DFT results

* As₂PbZn in I4̄2d: DFT-r2SCAN N(E) within ~0.2 eV of E_F 0.030 states/eV per atom
* Ga₂O₄Sr in Fd3̄m: DFT-r2SCAN mean atomic volume 12.6 Å^3/atom; vs experimental value: Ga2O4Sr (P21/c): volume 14.42 Å³/atom (diffraction)